Computed values

Mg3PbSe2Te2 in Fmm2 | HSE06 | computed bandgap 2.00 eV
TaPt6Sn in P4/mmm, -4.5% (001) biaxial strain | OFR2 | V/N 15.3 Å³/atom
Co3Mo2Al in P4/mmm, same cell size and shape as Ti3Mo2Al | PBEsol | density of electronic states g(E) within roughly 0.2 eV on either side of the Fermi level 1.107 states/eV per atom | spin polarisation in the vicinity of the Fermi level -33.22 % | largest atomic spin magnetic moment 1.510 Bohr magnetons
W2Ru in Cmcm | PBEsol | V/N 15.0 Å³/atom
HfZr2Ni4As4 in Pm | PBEsol | E_f -0.83 eV atom⁻¹
Nb2Ti3S2Se8 in P3m1, same cell size and shape as Nb2Sn3S2Se8 | HSE06 | density of electronic states g(E) within roughly 0.4 eV on either side of the Fermi level 0.373 states/eV per atom
VPd3 in P63/mmc | PET-OMat-S (machine-learned potential) | G_VRH 63.01 GPa | E_Hill 167.9 GPa | VRH Poisson's ratio 0.333 | longitudinal sound speed in the polycrystalline material 4.904 km s⁻¹ | v_t (polycrystal) 2.456 km s⁻¹ | elastic-constant Debye temperature T_D 334.7 K; vs experiment: VPd3 (I4/mmm): shear modulus 75.5 GPa (ultrasonic sound velocities at 10 MHz), longitudinal speed of sound 5.137 km/s (polycrystal, ultrasonic), transverse speed of sound 2.664 km/s (polycrystal, ultrasonic)
Lu2ScO2 in I4/mmm, same cell size and shape as Lu2BiO2 | HSEsol | density of electronic states g(E) within roughly 0.2 eV on either side of the Fermi level 0.837 states/eV per atom